With DFT (PBE), we obtain for SnSiO4 [F-43m] (remark: doubtful) a lattice constant a of 8.179 Å and a mean distance from the Sn site to its 4 nearest neighbours of 1.920 Å.

Calculations on alpha-HgI2 (+2.4% biaxial strain parallel to (001), zero out-of-plane strain) with PBE+D3(BJ) yield a calculated band gap of 1.06 eV. Experiment gives unstrained HgI2 (red tetragonal, P42/nmc) a band gap of 2.1 eV (300 K).

With SCAN, we obtain for Ta2O5 [Cmmm] (under biaxial strain of -3% in the (001) plane) a hole mass (harmonic mean over directions) of 2.148 m_e.

With DFT (PBE), we obtain for orthorhombic PtSi [Pnma] (+3% biaxial strain in the (001) plane) a volume of 15.9 Å³ per atom. Experiment gives unstrained PtSi (Pnma) a volume of 14.95 Å³/atom (diffraction).

With DFT (PBEsol), we obtain for rock-salt AgBr [Fm-3m] (initially in the B1 phase) a volume of 22.8 Å³ per atom. In experiments on it, the volume is 24.04 Å³/atom (diffraction).

With PBE0, we obtain for Na2MnCl4 [Pbam] (AFM, alternating (010) planes) a calculated band gap of 5.93 eV.

Calculations on NaCd2 [Fd-3m] with DFT (PBEsol) yield a volume of 23.8 Å³ per atom.

With PBE+U, we obtain for NaMnTaO5 [C2/c] a net magnetic moment of 0.38 μB per atom.

With DFT (PBE), we obtain for CuAgCl2 [P4/mmm] a lowest optical phonon at the zone centre (negative if imaginary) of -108.4 cm⁻¹.

Calculations on Cd2Zn3SeTe4 [R3m] with MACE-MPA-0 (machine-learned potential) yield a bulk modulus of 42 GPa.

Calculations on Ba2ZnReO6 [Fm-3m] with MS2 yield a calculated band gap of 0.00 eV.

With B3LYP, we obtain for TiSiO4 [Cmmm] (-1.5% biaxial strain in the (001) plane) a calculated band gap of 3.04 eV.

With r2SCAN meta-GGA, we obtain for HgZn7Te8 [Pm] a lattice constant a of 7.555 Å, a lattice constant b of 4.363 Å, a lattice constant c of 14.47 Å, a density of 5.934 g/cm³, a mean distance to the nearest neighbour of 2.654 Å and a β of the conventional cell of 100.0 °.

With MACE-MPA-0 (machine-learned potential), we obtain for ZrTiSi2 [Pmn21] a volume of 16.2 Å³ per atom.

Calculations on ZrO2 [Pnma] with SevenNet-0 (machine-learned potential) yield a volume of 22.1 Å³ per atom. Measurements on ZrO2 (P21/c) find a volume of 11.73 Å³/atom (298 K, diffraction).

Calculations on Ba2SnTiO6 [P4mm] with DFT (PBE) (remark: without LO-TO splitting) yield a highest zone-center phonon frequency of 692 cm⁻¹.